Within r2SCAN+SOC, SrIrCuZn (R3m) is found to have a theoretical band gap of 0.00 eV.
When CdTe (F-43m) is measured, the electron mobility is 1050 cm²/(V s) (zincblende, 300 K, high purity) and the hole mobility is 100 cm²/(V s) (maximum value). the cadmium telluride CdTe was studied in PBEsol on HSE06 bands with spin–orbit coupling, where its directionally averaged electron mobility at 300 K equals 1179 cm² V⁻¹ s⁻¹, its average electron mobility in the strained plane at 300 K equals 1179 cm² V⁻¹ s⁻¹, its electron mobility perpendicular to the strained plane at 300 K equals 1179 cm² V⁻¹ s⁻¹, its μh (300 K, directional average) equals 87.20 cm² V⁻¹ s⁻¹, its 300 K average hole mobility in the plane of the applied strain equals 87.20 cm² V⁻¹ s⁻¹ and its component of the hole mobility tensor normal to the strained plane at 300 K equals 87.20 cm² V⁻¹ s⁻¹.
the zirconium palladium aluminum silicide Zr3PdAl3Si2 (P-62m) was studied in r2SCAN, where its heat of formation equals -0.78 eV atom⁻¹.
Al4PAsSb2 (P-4m2) was studied in r2SCAN, where its unit-cell parameter a equals 4.151 Å, its c equals 11.77 Å, its theoretical density equals 3.745 g/cm^3 and its mean nearest-neighbor separation equals 2.507 Å.
the indium gallium scandium phosphide InGaScP3 (P63mc) (fixed InGaAlP3 cell) was studied in HSE12, where its theoretical Eg (direct) equals 2.172 eV.
In the lab, H4NF (P63mc) at ambient pressure shows a volume of 10.17 Å³/atom (diffraction). Within PET-OMat-S+D3(BJ) (machine-learned potential), H4NF-I (under an applied pressure of 12 GPa) is found to have an atomic volume of 7.2 Å3/atom.
Within PBEsol, the Co-Pt compound CoPt5 (P4/mmm) is found to have an atomic volume of 14.4 Å3/atom.
Within r2SCAN, CuBC4N4 (P-43m) (-1.6% isotropic strain within the (001) plane) is found to have an atomic volume of 15.5 Å3/atom.
Within r2SCAN, the Ba-Ca-Ag-Sn compound Ba3CaAg4Sn4 (C2) is found to have an atomic volume of 28.8 Å3/atom.
the Re-Pt compound RePt8 (I4/mmm) was studied in HSE06, where its minimum optical phonon frequency ω_min at the Γ point (imaginary modes negative) equals 80.12 cm-1.
Measurements on unstrained SrO (Fm-3m) find a band gap of 5.7 eV. B1 SrO (uniaxially strained by +2.25% along [001]) was studied in HSE06, where its theoretical band gap equals 4.71 eV.
Within WC, the gallium aluminum phosphide GaAl2P3 (P3m1) (-3.6% isotropic strain within the (0001) plane) is found to have a theoretical band gap of 1.08 eV.
Within PET-OMat-S (machine-learned potential), AgCuZnTiSe4 (I-4) is found to have a minimum optical phonon frequency ω_min at the Γ point (imaginary modes negative) of 41.87 cm-1.
Within PBEsol, the beryllium mercury magnesium sulfide BeHgMg2S4 (R3m) is found to have a bulk elastic modulus of 63 GPa.
Within PET-OMAD-S (machine-learned potential), Tl2AlH5 (P4/mmm) is found to have a heat of formation of 0.16 eV atom⁻¹.
Within MEAM (force field), the Co-Mn compound CoMn (R-3m) (remark: without LO-TO splitting) is found to have a maximum zone-center phonon frequency (no LO-TO splitting) of 253 cm-1.
Within r2SCAN, NaMgBN2 (I-4m2) (uniaxial strain ∥ [001]: -2.25%, transverse dimensions constant) (remark: without LO-TO splitting) is found to have a maximum zone-center phonon frequency (no LO-TO splitting) of 1732 cm-1.
the thallium indium chloride TlInCl3 (R3) (+0.75% isotropic strain within the (0001) plane) was studied in PBEsol, where its static k value equals 14.4.
Within r2SCAN, L12 TiIr3 (Pm-3m) (+1% biaxial strain in the (111) plane) (remark: without LO-TO splitting) is found to have a maximum zone-center phonon frequency (no LO-TO splitting) of 209 cm-1.
As measured, K2S2 (P-62m) has a formation enthalpy of -432 kJ/mol (powder, 298.15 K, National Bureau of Standards selected value from evaluated thermochemical measurements). Within RPA@r2SCAN, KS (P63/mmc) is found to have a heat of formation of -1.20 eV atom⁻¹.
Hf2PtS3Se3 (P3m1) was studied in HISS, where its theoretical band gap equals 1.31 eV.
Within PET-OMat-S (machine-learned potential), the potassium cobalt arsenide KCo2As2 (I4/mmm) is found to have a heat of formation of -0.40 eV atom⁻¹.
Within r2SCAN+D3(BJ)-ATM, the magnesium mercury oxide Mg5HgO6 (C2/m) is found to have an atomic volume of 10.2 Å3/atom.
Within PBEsol, the molybdenum nitride Mo2N (P-31m) (fixed V2N cell) (remark: without LO-TO splitting) is found to have a maximum zone-center phonon frequency (no LO-TO splitting) of 832 cm-1.